{"formula": "Co4Pd3Ni", "sg": "Amm2", "xc": "EAM (force field)", "K0 [GPa]": 175}
{"formula": "ordered ZnS0.25Se0.5Te0.25", "sg": "Pmm2, no. 25", "case": "-1% uniaxial strain along [100]", "xc": "DFT-PBEsol", "unit-cell parameter a [Å]": 3.980, "lattice parameter b [Å]": 4.019, "c-axis lattice parameter [Å]": 11.34, "density [g/cm3]": 5.299, "mean distance to the closest neighbouring atom [Å]": 2.426, "shortest bond length from Zn to its first coordination sphere [Å]": 2.356}
{"formula": "SnBrI", "case": "sheet, on the lattice of PbBrI", "xc": "PBE+D3(BJ)", "remark": "doubtful", "ionization potential [eV]": 6.1}
{"formula": "TaNb5C6", "sg": "Pmm2", "case": "on the lattice of TaNb5N6", "xc": "DFT-PBEsol", "DOS near EF (about ±0.4 eV) [states/eV per atom]": 0.689}
{"formula": "PtAsF", "case": "2D sheet", "xc": "DFT-PBE", "calculated direct gap Eg,dir [eV]": 2.100}
{"formula": "AgAlTe2", "sg": "Pm, no. 6", "xc": "DFT-r2SCAN", "remark": "doubtful: it includes the strain energy of another functional's geometry", "formation enthalpy [eV per atom]": 0.0}
{"formula": "Ga7AlN8", "sg": "Cm", "case": "-1.5% uniaxial strain along [010]", "xc": "GFN1-xTB (tight binding)", "ΔE vs. the undeformed cell [meV atom⁻¹]": 1.325, "applied uniaxial stress (σ > 0 for tension) [GPa]": -2.195}
{"formula": "NiAs-type PtBi", "sg": "P63/mmc, no. 194", "xc": "PET-OMat-S (machine-learned potential)", "K0 [GPa]": 107}
{"formula": "hexagonal ZnTe", "sg": "P63mc, no. 186", "xc": "PET-MAD-S 1.6 (machine-learned potential)", "atomic volume [A^3/atom]": 29, "expt.": "volume 27.59 Å³/atom (diffraction)"}
{"formula": "CsCl-type LiCl", "xc": "DFT-PBE", "average ε∞": 3.103, "n_avg (long-wavelength limit, mean over directions)": 1.762, "refractive index difference ne − no": 0.000, "expt.": "LiCl (Fm-3m): electronic permittivity 2.78; LiCl (NaCl type, Fm-3m): refractive index 1.662 (at 589 nm, 291 K)"}
{"formula": "ordered W0.5Mo0.5S1.5Te0.5", "sg": "P3m1, no. 156", "xc": "DFT-HSE06", "calculated bandgap energy [eV]": 0.5}
{"formula": "rock-salt AgCl", "case": "+1.5% shear strain between [001] and [110]", "xc": "DFT-PBE", "calculated direct gap Eg,dir [eV]": 2.869, "expt.": "unstrained AgCl (Fm-3m): smallest direct gap 5.15 eV"}
{"formula": "Ga2TeSe", "sg": "R3m", "xc": "PBE+D3(BJ)", "remark": "doubtful", "density [g/cm3]": 5.281}
{"formula": "ZnRh2O4", "sg": "Fd-3m, no. 227", "xc": "DFT-PBEsol", "electron band mass [m_e]": 0.49}
{"formula": "Ga5AlN6", "sg": "P3m1, no. 156", "case": "+1.2% biaxial strain in the (0001) plane", "xc": "HSE06@PBE", "calculated bandgap energy [eV]": 3.4}
{"formula": "ordered InP0.75As0.25", "sg": "Cm, no. 8", "case": "+1.5% biaxial strain in the (001) plane", "xc": "MACE-MPA-0 (machine-learned potential)", "atomic volume [A^3/atom]": 28}
{"formula": "Ta3Ga2", "sg": "P4/mbm", "case": "+2% biaxial strain in the (110) plane", "xc": "optB88-vdW", "calculated bandgap energy [eV]": 0.0}
{"formula": "Cr2Te3", "sg": "R-3, no. 148", "xc": "PET-OMat-S (machine-learned potential)", "GH [GPa]": 26.40, "E_Hill [GPa]": 62.74, "elastic stiffness coefficient c11 [GPa]": 70.83, "elastic stiffness coefficient c12 [GPa]": 16.93, "elastic stiffness coefficient c13 [GPa]": 19.52, "elastic stiffness coefficient c33 [GPa]": 50.88}
{"formula": "AlBN2", "sg": "R3m", "case": "+1% biaxial strain in the (0001) plane, other dimensions held", "xc": "DFT-PBE", "remark": "without LO-TO splitting", "top zone-centre optical mode [cm-1]": 999}
{"formula": "ordered Ge0.75Si0.25", "sg": "P-6m2, no. 187", "xc": "PET-OMat-S (machine-learned potential)", "remark": "without LO-TO splitting", "top zone-centre optical mode [cm-1]": 439}
{"formula": "orthorhombic PbCl2", "case": "+2.25% biaxial strain in the (010) plane", "xc": "SCAN", "calculated bandgap energy [eV]": 4.2, "expt.": "unstrained PbCl2 (orthorhombic, Pnma): band gap 4.88 eV (298 K)"}
{"formula": "NaMnAs", "sg": "P4/nmm, no. 129", "case": "-1.2% biaxial strain in the (110) plane", "xc": "DFT-PBEsol", "highest spin moment of any atom [μ_B]": 3.291, "ΔE vs. the undeformed cell [meV atom⁻¹]": 1.776, "average in-plane stress (tensile positive) [GPa]": -1.195, "expt.": "unstrained NaMnAs (tetragonal Cu2Sb-type, P4/nmm): ordered moment 4 μB (powder, for Mn, neutron diffraction)"}
{"formula": "Hf2Ti5IrSi8", "sg": "Pm", "case": "+3.6% biaxial strain in the (010) plane, other dimensions held", "xc": "DFT-PBE", "DOS near EF (about ±0.4 eV) [states/eV per atom]": 0.530}
{"formula": "ordered MgS0.875Se0.125", "sg": "P3m1, no. 156", "xc": "PBEsol+D3(BJ)", "electron band mass [m_e]": 0.25}